First-principles data

1. LaPbSbO6 (P312), (11-20) surface, 8.2 Å film: HSE06 average nearest-neighbor distance ⟨dNN⟩ 2.012 Å, distance between the top and bottom atomic planes of the slab 7.328 Å, min. internuclear distance 1.891 Å
2. Rb2NaRuF6 (Fm-3m, cubic), (110) facet, t_film = 12.0 Å: r2SCAN+D3(BJ) ionization potential (IP) 4.35 eV
3. 2H-VSe2 (P63/mmc), sheet, 1 layer: r2SCAN+D3(BJ)-ATM electron affinity (EA) 5.25 eV
4. LiCaUF8 (I-4, tetragonal): r2SCANh calculated gap between the highest occupied and lowest unoccupied levels 2.498 eV, largest on-site spin moment 0.864 Bohr magnetons
5. FeSi (Pm-3m, cubic), substitutional Cu impurity at the Si site, 1 of 16 replaced: SevenNet-l3i5 (machine-learned potential) substitutional energy 0.58 eV
6. Co5Ni (P-62m), (10-10) surface, 14.8 Å film: r2SCAN+rVV10 net spin moment 1.65 μB per atom
7. Ta2Ni3PdAu2 (C222): EAM (force field) K0 169 GPa
8. CsScCdBr6 (P312, trigonal), (11-20) facet, t_film = 14.0 Å: HSE06 ionization potential (IP) 7.65 eV
9. CoCuIn (Cmcm, orthorhombic), substitutional Fe impurity at the Co site, 1 of 8 replaced: HSE12s density of states within about 0.4 eV of the Fermi energy 0.234 states/eV per atom, spin polarisation in the vicinity of the Fermi level -2.35 %, total spin moment per cell 1.556 Bohr magnetons, largest on-site spin moment 3.506 Bohr magnetons
10. U2Fe2Sn (P4/mbm): MACE-MPA-0 (machine-learned potential) mean atomic volume 18.0 Å3/atom [lab value: volume 18.34 Å³/atom (diffraction)]
11. ZrPd2Al5 (I4/mmm, tetragonal): HSE06 density of states within about 0.2 eV of the Fermi energy 0.161 states/eV per atom
12. HfNb3In2 (P1, triclinic): r2SCAN density of states within about 0.4 eV of the Fermi energy 0.727 states/eV per atom, shear modulus (VRH average) 43.00 GPa, Hill-averaged Young's modulus 116.8 GPa, VRH Poisson's ratio 0.358, longitudinal sound velocity vl (polycrystalline) 4.481 km s⁻¹, polycrystalline shear wave velocity 2.110 km s⁻¹